First-principles data

| compound | symmetry | case | method | remark | result | experiment |
|---|---|---|---|---|---|---|
| Hf1 O8 Ti3 | Cmmm | ε_biax = +0.75% in the (010) plane | GGA-PBEsol | - | longest O bond length in the first coordination shell 2.067 angstrom; relative change in the (010) interplanar spacing -0.247 % | - |
| Al1 Ga1 In2 O6 | P-6m2 | uniaxial [0001] strain of +1.6%, laterally clamped | GGA-PBE | - | static dielectric constant 13 | - |
| Si4 Ti1 W2 Zr1 | Pmm2 | ε_biax = +1% in the (100) plane | GGA-PBE | - | density of electronic states g(E) within roughly 0.2 eV on either side of the Fermi level 0.421 states/eV per atom; E_strain 2.938 meV atom⁻¹; average of the two in-plane principal stresses (tension taken as positive) 2.806 GPa | - |
| SrSnPb2 | P4/mmm | at 0.5 GPa | r²SCAN | - | a-axis length 4.938 angstrom; lattice parameter c 4.938 angstrom; mass density 8.563 g/cm^3; mean nearest-neighbour (NN) spacing 3.491 angstrom | - |
| C1 Mg3 Te1 | Pm-3m | ε_biax = +2.4% in the (001) plane | SevenNet-l3i5 (machine-learned potential) | - | V/N 19 Å³ per atom | - |
| In2O3 | P-4m2 | - | SevenNet-0 (machine-learned potential) | - | V/N 15 Å³ per atom | In2O3 (R-3c): volume = 12.61 Å³/atom (diffraction) |
| C1 Sn1 Ti1 V1 | P3m1 | at the lattice parameters of GeVCSn | GGA-PBEsol | - | mean nearest-neighbour (NN) spacing 2.093 angstrom; mean bond length between the Ti site and its 4 nearest neighbours 2.630 angstrom | - |
| Nb2O5 | Pbam | - | GGA-PBEsol | - | calculated bandgap energy 2.5 eV | Nb2O5 (amorphous): band gap = 3.4 eV |
| anti-NiAs-type niobium nitride | - | uniaxial [0001] strain of +2%, laterally clamped | GGA-PBE | without LO-TO splitting | highest Γ-point phonon frequency 610 1/cm | - |
| In1 N2 Sc1 | R-3m | - | HSE03 | - | calculated lowest direct band-gap energy E_dir 3.579 eV | - |
| Ge1 O8 Ti3 | P312 | - | GGA-PBEsol | - | CBM effective mass 1.47 m_e | - |
| tetragonal rutile tin dioxide | - | uniaxial [100] strain of -0.75% | SevenNet-l3i5 (machine-learned potential) | - | V/N 13 Å³ per atom | unstrained SnO2 (P42/mnm): volume = 11.92 Å³/atom (diffraction) |